{"compound": "rhombohedral ordered In0.2Ga0.8P0.8Sb0.2", "space_group": "R3m", "method": "MACE-MPA-0 (machine-learned potential)", "V/N [Å³/atom]": 23.7}
{"compound": "tetragonal F4PbSr", "space_group": "P4/mmm", "method": "PW91", "V/N [Å³/atom]": 17.2}
{"compound": "LaYLu2O6", "space_group": "Pm", "system": "-2% uniaxial strain along [100]", "method": "GGA-PBE", "V/N [Å³/atom]": 14.0}
{"compound": "NbV3O8", "space_group": "C222", "method": "GGA-PBEsol", "V/N [Å³/atom]": 11.3}
{"compound": "orthorhombic BaHf2O6Pb", "space_group": "Pmm2", "method": "GGA-PBEsol", "V/N [Å³/atom]": 14.2}
{"compound": "Mg5AgAuZn5", "space_group": "Pm", "system": "-0.5% biaxial strain in the (010) plane", "method": "PET-MAD-S 1.6 (machine-learned potential)", "V/N [Å³/atom]": 17.8}
{"compound": "YScTa2O8", "space_group": "P2", "method": "PET-OMat-S (machine-learned potential)", "V/N [Å³/atom]": 12.5}
{"compound": "tetragonal Ba3Pb2", "space_group": "P4_32_12", "method": "SevenNet-l3i5 (machine-learned potential)", "V/N [Å³/atom]": 43.4}
{"compound": "sinoite (N2OSi2)", "system": "-1.2% biaxial strain in the (010) plane", "method": "GGA-PBE", "V/N [Å³/atom]": 12.1, "measured": "unstrained N2OSi2 (Cmc21): volume 11.70 Å³/atom (diffraction)"}
{"compound": "rhombohedral ordered Ge0.75Si0.25", "space_group": "R3m", "system": "-2% biaxial strain in the (10-10) plane", "method": "PET-OMAD-S (machine-learned potential)", "V/N [Å³/atom]": 21.4}
{"compound": "rhombohedral BaH6Pb", "space_group": "R-3m", "system": "at 4 GPa", "method": "WC", "V/N [Å³/atom]": 11.9}
{"compound": "monoclinic Nb3S8V3", "space_group": "Pm", "system": "+2.4% biaxial strain in the (100) plane", "method": "GGA-PBEsol", "V/N [Å³/atom]": 17.9}
{"compound": "alpha-F2HK", "system": "-0.75% uniaxial strain along [100]", "method": "MACE-MPA-0 (machine-learned potential)", "V/N [Å³/atom]": 14.4, "measured": "unstrained F2HK (I4/mcm): volume 13.68 Å³/atom (diffraction)"}
{"compound": "cubic CoMgTm4", "space_group": "F-43m", "method": "GGA-PBE", "V/N [Å³/atom]": 24.9}
{"compound": "trigonal MoW2", "space_group": "P-3m1", "method": "r²SCAN", "V/N [Å³/atom]": 15.9}
{"compound": "tetragonal Cu4Ga4IrNi", "space_group": "P4mm", "system": "-0.75% uniaxial strain along [001]", "method": "GGA-PBEsol", "V/N [Å³/atom]": 12.8}
{"compound": "tetragonal NbO2", "space_group": "I4_1/a", "system": "-2.4% uniaxial strain along [001]", "method": "GGA-PBEsol", "V/N [Å³/atom]": 11.4}
{"compound": "monoclinic O13Ta6", "space_group": "C2/m", "system": "+2.4% biaxial strain in the (001) plane", "method": "GGA-PBEsol", "V/N [Å³/atom]": 13.7}
{"compound": "orthorhombic F4MnZn", "space_group": "Cmmm", "method": "GGA-PBE", "V/N [Å³/atom]": 12.9}
{"compound": "breathing pyrochlore Cr4CuGaS8", "system": "-1% uniaxial strain along [111]", "method": "GGA-PBE", "V/N [Å³/atom]": 17.6}
{"compound": "W2TaN3", "space_group": "P-6m2", "method": "GGA-PBEsol", "V/N [Å³/atom]": 10.3}
{"compound": "cubic AgCu2In", "space_group": "F-43m", "system": "at 6 GPa", "method": "r²SCAN", "V/N [Å³/atom]": 14.8}
{"compound": "hexagonal ordered AlSe0.5S0.5", "space_group": "P-6m2", "method": "PBE+D3(BJ)", "V/N [Å³/atom]": 22.9}
{"compound": "SiO2", "space_group": "I41/amd", "method": "SevenNet-l3i5 (machine-learned potential)", "V/N [Å³/atom]": 8.8, "measured": "SiO2 (P3221): volume 12.58 Å³/atom (298 K, diffraction)"}
{"compound": "orthorhombic ordered Ti0.5Hf0.5", "space_group": "Pmm2", "method": "GGA-PBEsol", "V/N [Å³/atom]": 19.1}
{"compound": "hexagonal BrFMg", "space_group": "P6_3/mmc", "system": "+2.4% uniaxial strain along [1-100]", "method": "CHGNet 0.3.0 (machine-learned potential)", "V/N [Å³/atom]": 23.2}
{"compound": "rhombohedral CGeSiSn", "space_group": "R3m", "method": "PET-OMAD-S (machine-learned potential)", "V/N [Å³/atom]": 18.3}
{"compound": "tetragonal AuInMnNi", "space_group": "P4_2/mmc", "method": "PET-OMat-S (machine-learned potential)", "V/N [Å³/atom]": 16.0}
{"compound": "monoclinic AlGaIn2OS5", "space_group": "Cm", "system": "-2.4% uniaxial strain along [010]", "method": "GGA-PBEsol", "V/N [Å³/atom]": 18.7}
{"compound": "hexagonal LaY2", "space_group": "P-6m2", "system": "+1.2% uniaxial strain along [11-20]", "method": "PET-OMAD-S (machine-learned potential)", "V/N [Å³/atom]": 32.5}
{"compound": "Au", "space_group": "Im-3m", "method": "SevenNet-l3i5 (machine-learned potential)", "V/N [Å³/atom]": 18.3, "measured": "Au (Fm-3m): volume 16.96 Å³/atom (diffraction)"}
{"compound": "GeSi7C8", "space_group": "P3m1", "method": "DFT-LDA", "V/N [Å³/atom]": 10.4}